Simulation summary

formula, symmetry, case, measured, theory, remark, highest Γ-point phonon frequency [cm⁻¹]
MgSnP2O8, C2/m, -, -, PBEsol, without LO-TO splitting, 1216
YBiO2S, P3m1, -, -, PBEsol, without LO-TO splitting, 439
Li2TlAsI6, R-3, +1% uniaxial deformation along [0001], -, r2SCAN, without LO-TO splitting, 237
Rb2AgNbO4, I-42m, -, -, HSE06, without LO-TO splitting, 824
CoPt2Sn, P4/mmm, -, -, PBEsol, not the ground state; without LO-TO splitting, 205
In5NP4, I-4, -, -, r2SCAN, without LO-TO splitting, 484
ZrSn2SSe5, P3m1, keeping the TiSn2SSe5 lattice, -, rVV10, without LO-TO splitting, 304
CaMgIn, P4/nmm, at 4 GPa, -, HSE06, without LO-TO splitting, 263
Mg2Sc2Ni, I4/mmm, "(001) biaxial strain, ε = -2%", -, r2SCAN, without LO-TO splitting, 273
Z-phase TaCrN, P4/nmm, -, -, r2SCAN, without LO-TO splitting, 588
PbLaAuSeTe2, Cmcm, keeping the PbLaAgSeTe2 lattice, -, HSE06, without LO-TO splitting, 149
NiAl3, C2/m, +2% uniaxial strain along [100], -, vdW-DF2, doubtful: it relaxed to a cell whose proportions differ from the given one's by over 8%; without LO-TO splitting, 367
Sn2Si3Ge5, R3m, +2.25% shear strain between [0001] and [1-100], -, PBEsol, without LO-TO splitting, 380
GaAl5SbAs5, P3m1, "(0001) biaxial strain, ε = -1.5%", -, SevenNet-0 (machine-learned potential), without LO-TO splitting, 338
ScGaAl2N4, Cmmm, at 4 GPa, -, r2SCAN, without LO-TO splitting, 778
wurtzite ZnO, P63mc, -0.5% uniaxial strain along [1-100], "ZnO (P63mc): highest zone-centre phonon = 552 cm⁻¹ (the silent B1 mode, at 10 K, by inelastic neutron scattering, on a single crystal)", optB88-vdW, without LO-TO splitting, 552
CdS, R3m, "(0001) biaxial strain, ε = +0.75%", "CdS (F-43m): highest zone-centre phonon = 246 cm⁻¹ (film, 4.1 nm, 100 K, in situ resonant Raman)", MACE-MPA-0 (machine-learned potential), without LO-TO splitting, 271
Y2InN, R-3m, -, -, PBEsol, without LO-TO splitting, 376
PbB2SnO6, R-3, -, -, r2SCAN, without LO-TO splitting, 1233
Ba4BiTe2Br, I4/mmm, -, -, GAM, without LO-TO splitting, 89
WCoIr, Imm2, -, -, PBEsol, without LO-TO splitting, 222
Ir2Ni, P-3m1, "+2% strain along [11-20], no Poisson relaxation", -, HSE06, without LO-TO splitting, 255
Zr3Se4Te2, P-3m1, on the lattice of Sn3Se4Te2, -, rev-vdW-DF2, doubtful: it relaxed to a cell whose proportions differ from the given one's by over 8%; without LO-TO splitting, 216
YZnPS, R-3m, -, -, r2SCAN+D3(BJ), without LO-TO splitting, 317